Computed values

With MACE-MPA-0 (machine-learned potential), we obtain for CdHgSe2 (R3m) a shear modulus (Hill average) of 12.82 GPa, a Young's modulus (Hill average) of 34.64 GPa, an energy relative to the P3m1 structure of -0.12 meV/atom, a Poisson's ratio (Hill average) of 0.351, a longitudinal speed of sound in a polycrystal of 2.962 km/s and a transverse speed of sound in a polycrystal of 1.419 km/s.
With PET-MAD-S 1.6 (machine-learned potential), we obtain for InGaSbAs (Pmm2, no. 25) a shear modulus (Hill average) of 27.97 GPa, a Young's modulus (Hill average) of 70.98 GPa, a Poisson's ratio (Hill average) of 0.269, a Vickers hardness (empirical estimate) of 4.223 GPa, a longitudinal speed of sound in a polycrystal of 3.999 km/s and a transverse speed of sound in a polycrystal of 2.249 km/s.
Calculations on cubic perovskite AgMgF3 with PBEsol yield a shear modulus (Hill average) of 38.99 GPa, a Young's modulus (Hill average) of 101.9 GPa, an elastic constant C11 of 158.3 GPa, an elastic constant C12 of 52.43 GPa and an elastic constant C44 of 31.71 GPa.
With PET-OMat-S (machine-learned potential), we obtain for Ni5Zn4Si (P4/mmm, no. 123) a shear modulus (Hill average) of 56.63 GPa, a Young's modulus (Hill average) of 150.8 GPa, an elastic constant C11 of 213.0 GPa, an elastic constant C12 of 102.7 GPa, an elastic constant C13 of 136.0 GPa and an elastic constant C33 of 170.0 GPa.
With PBE+D3(BJ), we obtain for ZrSe2 (P-3m1, no. 164) a shear modulus (Hill average) of 26.64 GPa, a Young's modulus (Hill average) of 63.94 GPa, an elastic constant C11 of 110.5 GPa, an elastic constant C12 of 22.12 GPa, an elastic constant C13 of 8.73 GPa and an elastic constant C33 of 48.68 GPa.
Calculations on Ga2TeSe (R3m, no. 160) with PBE+D3(BJ) yield a shear modulus (Hill average) of 18.81 GPa, a Young's modulus (Hill average) of 46.34 GPa, an elastic constant C11 of 81.02 GPa, an elastic constant C12 of 20.04 GPa and an elastic constant C13 of 11.75 GPa.
With PET-OMat-S+D3(BJ) (machine-learned potential), we obtain for Ga4SeS3 (P-6m2, no. 187) a shear modulus (Hill average) of 22.71 GPa, a Young's modulus (Hill average) of 55.95 GPa, a highest zone-centre vibration of the computed cell of 348.8 cm⁻¹ and an energy relative to the P3m1 order of -0.262 meV/atom.
Calculations on CdCaF4 (Cmmm, no. 65) with PBEsol yield a shear modulus (Hill average) of 20.52 GPa and a Young's modulus (Hill average) of 56.55 GPa.
With PBE+U, we obtain for cubic PbTiO3 (Pm-3m) a shear modulus (Hill average) of 91.16 GPa, a Young's modulus (Hill average) of 232.4 GPa, an elastic constant C11 of 280.3 GPa, an elastic constant C12 of 117.9 GPa and an elastic constant C44 of 98.45 GPa. Experiment gives it a C11 of 234 GPa (cubic paraelectric, 783 K) and a C44 of 62 GPa (cubic paraelectric, 783 K). Experiment gives PbTiO3 (P4mm) a Young's modulus of 81 GPa (298 K).
Calculations on face-centered cubic Ni with EAM (force field) yield a shear modulus (Hill average) of 85.31 GPa, a Young's modulus (Hill average) of 221.1 GPa, an elastic constant C11 of 244.2 GPa, an elastic constant C12 of 148.8 GPa, an elastic constant C44 of 125.9 GPa and a Poisson's ratio (Hill average) of 0.296. In experiments on it, the shear modulus is 80 GPa, the Young's modulus is 207 GPa (bulk), the C11 is 246.5 GPa (cubic, single crystal, 298 K), the C12 is 154.9 GPa (single crystal, 300 K), the C44 is 122 GPa (single crystal, 298 K, zero magnetic field) and the Poisson's ratio is 0.312 (293 K, unmagnetised, soft).
Calculations on SrTi2SnO6 (Fm-3m, no. 225) with PBEsol yield a shear modulus (Hill average) of 104.1 GPa, a Young's modulus (Hill average) of 263.5 GPa, an elastic constant C11 of 331.8 GPa, an elastic constant C12 of 116.0 GPa and an elastic constant C44 of 101.6 GPa.
Calculations on In2CO (P3m1, no. 156) with SevenNet-0 (machine-learned potential) yield a shear modulus (Hill average) of 36.48 GPa, a Young's modulus (Hill average) of 98.42 GPa, an elastic constant C11 of 170.4 GPa, an elastic constant C12 of 103.0 GPa, an elastic constant C13 of 73.45 GPa and an elastic constant C33 of 147.3 GPa.
With PET-OMat-S (machine-learned potential), we obtain for HfVTaN3 (P3m1, no. 156) a shear modulus (Hill average) of 109.1 GPa, a Young's modulus (Hill average) of 286.9 GPa, an elastic constant C11 of 384.7 GPa, an elastic constant C12 of 162.9 GPa, an elastic constant C13 of 217.8 GPa and an elastic constant C33 of 356.7 GPa.
Calculations on Hf2CN (P4/mmm) with SevenNet-l3i5 (machine-learned potential) yield a shear modulus (Hill average) of 152.7 GPa, a Young's modulus (Hill average) of 382.9 GPa, an elastic constant C11 of 444.4 GPa, an elastic constant C12 of 186.9 GPa, an elastic constant C13 of 134.7 GPa and an elastic constant C33 of 534.2 GPa.
With SevenNet-l3i5 (machine-learned potential), we obtain for InGa2NAs2 (P3m1, no. 156) a shear modulus (Hill average) of 11.87 GPa, a Young's modulus (Hill average) of 33.52 GPa, an elastic constant C11 of 68.23 GPa, an elastic constant C12 of 55.92 GPa, an elastic constant C13 of 48.67 GPa and an elastic constant C33 of 149.8 GPa.
With PET-OMat-S (machine-learned potential), we obtain for Sr2Pt5Cd5 (P-6m2) a shear modulus (Hill average) of 31.11 GPa, a Young's modulus (Hill average) of 82.76 GPa, an elastic constant C11 of 116.7 GPa, an elastic constant C12 of 52.64 GPa, an elastic constant C13 of 60.55 GPa and an elastic constant C33 of 159.3 GPa.